First-principles data

At the DFT (PBE) level, YCoC2 (space group Cc, No. 9) shows an average volume per atom of 12 Å3/atom.
When KAg3Se2 (C2/m) is measured, the band gap is 1.0 eV (powder, UV-vis spectroscopy). At the hybrid DFT (HSE06) level, KAg3Se2 (space group C2/m) shows a computed E_gap of 0.7 eV.
According to hybrid DFT (HSE06), monoclinic chromous sulfide has a computed E_gap of 1.6 eV.
At the r2SCAN+rVV10 level, BaZnBr4 (space group I-42m, No. 121) shows an average volume per atom of 34 Å3/atom.
At the DFT (r2SCAN) level, MgBe2P2 (space group P-3m1, No. 164) shows a magnetic moment of 0.0 μB/atom.
At the DFT (r2SCAN) level, Ba3MgTaNbO9 (space group P3m1) shows a magnetic moment of 0.0 μB/atom.
According to r2SCAN+U, Cd2MnWO6 (space group R3, No. 146) has a ΔHf of -1.9 eV atom⁻¹.
According to r2SCAN+rVV10, Rb4Cu4Br8Cl3 (space group Cmmm, No. 65) has a largest site-resolved magnetic moment of 0.25 Bohr magnetons, a magnetisation μ0M of 0.01 T, a magnitude of the spin polarization at the Fermi level of 19 % and an energy change from FM to the most stable non-FM ordering of 6 meV per magnetic atom.
According to DFT (PBE), NaMnFeH7 (space group R3m, No. 160) has a ΔHf of 0.1 eV atom⁻¹.
Experiment gives DyTaO4 (P2/c) a volume of 12.36 Å³/atom (diffraction). At the DFT (r2SCAN) level, DyTaO4 (space group C2/c) shows an average volume per atom of 12 Å3/atom.
At the DFT (r2SCAN) level, NaBe2H5 (space group P321, No. 150) shows a ΔHf of -0.2 eV atom⁻¹.
Experiment gives CoPS (pyrite-type derivative, tetragonal) a band gap of 0.4 eV (298 K). At the hybrid DFT (HSE06) level, cobalt phosphosulphide (space group P2_1/c, No. 14) shows a computed E_gap of 0.5 eV.